{"formula": "Sn3Zn3As4", "sg": "#111", "case": "under 2 GPa", "xc": "PET-OMat-S (machine-learned potential)", "remark": "doubtful: it relaxed to a cell whose proportions differ from the given one's by over 8%", "V/N [Å³/atom]": 25.4}
{"formula": "Zn7S3Se2Te2", "sg": "#44", "xc": "DFT-PBE", "V/N [Å³/atom]": 23.5}
{"formula": "Pd2NiSi6", "sg": "Immm", "xc": "MACE-MPA-0 (machine-learned potential)", "arithmetic mean of the Voigt and Reuss shear moduli [GPa]": 23.50, "E_VRH [GPa]": 66.82}
{"formula": "NaYBi6", "sg": "#123", "case": "uniaxially strained by +2.25% along [001]", "xc": "DFT-PBE", "electronic density of states near the Fermi level (within about 0.2 eV) [states/eV per atom]": 0.485}
{"formula": "cubic Rb2S", "xc": "PBE0", "theoretical bandgap energy [eV]": 3.88}
{"formula": "InGa5P6", "sg": "#156", "xc": "DFT-PBEsol", "lowest Γ-point phonon frequency excluding acoustic modes (imaginary reported as negative) [cm-1]": 40.57}
{"formula": "pyrochlore Cd2Sb2O7", "xc": "HSE06@PBE", "theoretical E_g (direct) [eV]": 2.244}
{"formula": "Sn4C3Ge", "sg": "#156", "xc": "rev-vdW-DF2", "electronic density of states near the Fermi level (within about 0.2 eV) [states/eV per atom]": 0.244}
{"formula": "AlTaO4", "sg": "#65", "case": "(100)-plane biaxial strain: +2%", "xc": "GW (G₀W₀@LDA)", "theoretical bandgap energy [eV]": 3.76}
{"formula": "cubic LaAlO3", "sg": "#221", "case": "(001)-plane biaxial strain: +1%", "xc": "HSE06@PBE", "theoretical bandgap energy [eV]": 4.98, "measured": "unstrained LaAlO3 (perovskite): band gap = 5.6 eV (d-state bandgap)"}
{"formula": "ordered ZnSn0.5Ge0.5O3", "sg": "#146", "xc": "SevenNet-0 (machine-learned potential)", "remark": "without LO-TO splitting", "highest phonon wavenumber at q = 0 (without LO–TO splitting) [cm-1]": 680}
{"formula": "GeSc2SeTe3", "sg": "#44", "case": "(001)-plane biaxial strain: -1.2%", "xc": "DFT-PBE", "V/N [Å³/atom]": 27.6}
{"formula": "TaNbC", "sg": "#8", "xc": "PET-OMat-S (machine-learned potential)", "energy relative to the Pm ordering [meV per atom]": -0.738}
{"formula": "Cr", "sg": "Im-3m", "case": "at 3 GPa", "xc": "CHGNet 0.3.0 (machine-learned potential)", "V/N [Å³/atom]": 11.5, "measured": "Cr (Im-3m) at ambient pressure: volume = 11.99 Å³/atom (diffraction)"}
{"formula": "Co2Ag", "sg": "#139", "case": "(001)-plane biaxial strain: -2.4%", "xc": "EAM (force field)", "V/N [Å³/atom]": 13.2}
{"formula": "ordered CuIn0.5Al0.5O2", "sg": "#164", "case": "(10-10)-plane biaxial strain: +3%", "xc": "DFT-HSE06", "theoretical E_g (direct) [eV]": 3.057}